- lithium chromium oxide LiCrO$_{2}$ (space group C2/m), -1.5% biaxial strain in the (001) plane: rigid-ion Morse (force field) (remark: doubtful: it relaxed to a cell whose proportions differ from the given one's by over 8%) atomic volume 8.6 Å3/atom; vs measured: unstrained LiCrO2 (R-3m): volume 8.76 Å³/atom (diffraction)
- Sc6Zn6SnPb2 (space group C2/m): HSE06 (remark: doubtful: it includes the strain energy of another functional's geometry) formation energy from the elements -0.41 eV atom⁻¹